DFT results

SG4 gives a sheet of ScBiSb2Se6 (space group Cm) (1 layer) (remark: doubtful: it includes the strain energy of another functional's geometry) a ΔH_f of -0.62 eV per atom.

MS-B86bl gives a neutral missing H atom (2-fold site) in KH3Cu2P2O8F2 (space group C2/m) (36-atom simulation cell, with respect to the elemental phases) (remark: doubtful: it includes the strain energy of another functional's geometry) a defect formation enthalpy ΔH_f of 2.03 eV.

HSE06 predicts that Ni substituting for Nb in L12 NbRu3 (space group Pm-3m) (site fraction 1/8) has a N(E) within ~0.4 eV of E_F of 0.801 states/eV per atom.

PBEsol predicts that Ba4TeSe3 (space group Im-3m) has a v_t (polycrystal) of 1.861 km s⁻¹ and a Debye temperature Θ_D from the average sound velocity of 195.4 K.

r2SCAN+rVV10 predicts that a (11-20)-oriented FePt2Ni2 surface (space group R3m) (thickness t = 5.3 Å) (remark: doubtful: it includes the strain energy of another functional's geometry) has a specific surface energy of 2.46 J m⁻².

r2SCAN predicts that a neutral missing Mn atom (next to 6 Mn) in Nb3Mn8Si (space group P3m1) (periodic cell with 36 atoms) (remark: doubtful) has a N(E) within ~0.4 eV of E_F of 0.856 states/eV per atom, a spin polarization near the Fermi level of -14.84 %, a net spin magnetic moment per cell of 28.47 μ_B and a maximum local spin moment of 3.144 μ_B.

r2SCAN+D3(BJ) predicts that Mo2Zn (space group P-3m1) has a ΔH_f of 0.06 eV per atom.

r2SCAN gives a neutral Rh antisite on the Pd site in Fe4RhPd4 (space group I4/mmm) (periodic cell with 27 atoms) an average outward displacement of the defect's nearest neighbors of -0.013 Å and a greatest distance moved by any host atom of 0.047 Å.

r2SCAN+rVV10 gives Pb substituting for In (site 1 of 4) in In4Ga4P7As (space group Cm) (1 in 12) (remark: doubtful) a substitution energy of 1.88 eV.

HSE06 gives Ca substituting for Sr in Sr2Rh3Sn (space group R-3m) (1 in 8) a N(E) within ~0.4 eV of E_F of 0.399 states/eV per atom.

HISS gives the (100) surface of SrCuPtGe2 (space group I-4m2) (8.6 Å film) a N(E) within ~0.2 eV of E_F of 0.341 states/eV per atom.

PBEsol predicts that the (001) surface of Fe2Ir (space group Cmcm) (4.0 Å film) (remark: not the ground state) has a spin polarization near the Fermi level of -20.55 %.

r2SCAN gives a (001)-oriented AuO surface (space group C2/c) (thickness t = 7.7 Å) a specific surface energy of 1.21 J m⁻².

PBEsol gives SrPtO3 (space group Cmcm) an average electron effective mass of 1.24 m_e.

HSE06 gives a neutral missing Zn atom (site 3 of 3) in Mg2CdZn3O6 (space group Pm) (24-atom simulation cell, with respect to the elemental phases) (remark: doubtful: it includes the strain energy of another functional's geometry) a defect formation enthalpy ΔH_f of 7.01 eV.

r2SCAN predicts that Ga substituting for Hg in Cu2HgGeS3Se (space group Cm) (site fraction 1/4) (remark: doubtful) has a net spin magnetic moment per cell of 0.162 μ_B and a maximum local spin moment of 0.010 μ_B.

MS-B86bl predicts that a (010)-oriented film of Al2Cu (t_film ≈ 8 Å, surface ∥ parent {110}_cubic, outermost Cu → Ru) (remark: doubtful) has a N(E) within ~0.2 eV of E_F of 0.369 states/eV per atom.

SevenNet-l3i5 (machine-learned potential) predicts that Mn8Si (space group I4/mmm) has a mean atomic volume of 11.0 Å3/atom.

HSE06 predicts that a (101)-oriented RuIrCu surface (space group P4/nmm) (thickness t = 10.4 Å) has a work function of 4.64 eV.

LDA gives a (100)-oriented Zr4TiIn3 surface (space group I4/mmm) (thickness t = 4.3 Å) (remark: doubtful: it includes the strain energy of another functional's geometry) a specific surface energy of 1.63 J m⁻².

PBEsol gives Pb substituting for Al (next to 8 Al and 4 Ta) in Ta4Al5 (space group I4/mmm) (1 in 15) a substitution energy of 2.11 eV.

HSE06 predicts that Ti substituting for Zr in orthorhombic perovskite PbZrO3 (space group Pbam) (site fraction 1/8) has a substitution energy of 1.12 eV.

r2SCAN predicts that a (100)-oriented CaAg2Ga surface (space group Pnma) (thickness t = 11.6 Å) has a ⟨d_NN⟩ of 2.740 Å, a separation of the film's two opposite outermost atomic planes of 10.89 Å and a min. internuclear distance of 2.615 Å.

r2SCAN gives Na substituting for Zr (site 1 of 3) in HfZr3Sn2N2 (space group P3m1) (site fraction 1/12) (remark: doubtful) a substitution energy of 1.55 eV.

AM05 gives Fe substituting for Ge in Sr3Ga3Ge2TaO14 (space group P321) (site fraction 1/4) a net spin magnetic moment per cell of 4 μ_B and a maximum local spin moment of 2.964 μ_B.

HISS gives a (101)-oriented Rh5Zn4Si surface (space group P4/mmm) (thickness t = 5.8 Å) a N(E) within ~0.2 eV of E_F of 0.370 states/eV per atom.

TPSS predicts that V substituting for Rh in Rh (space group Fm-3m) (12.5% V) has a N(E) within ~0.4 eV of E_F of 1.091 states/eV per atom.

PET-MAD-S 1.6 (machine-learned potential) predicts that Nb substituting for vanadium in VSiSb (space group P4/nmm) (site fraction 1/8) has a substitution energy of -0.43 eV.

PBEsol gives a (001)-oriented Ba2CoN2 surface (space group I4/mmm) (thickness t = 6.3 Å) a work function of 1.41 eV.

HSE12 predicts that a (001)-oriented MgGeN2 surface (space group P21/c) (thickness t = 8.3 Å) has a calculated band gap E_g of 2.59 eV. In the lab, MgGeN2 (Pna21) shows a band gap of 4.28 eV (film, optical transmittance).

AM05 gives GeGaF5 (space group C2/c) (remark: doubtful) a direction-averaged hole mass m_h (harmonic mean) of 8.359 m_e.

PBEsol gives a neutral As vacancy (site 3 of 4) in Al8P3As4Sb (space group Pm) (64-atom cell) a calculated energy separation between the highest filled and lowest empty states of 0.113 eV.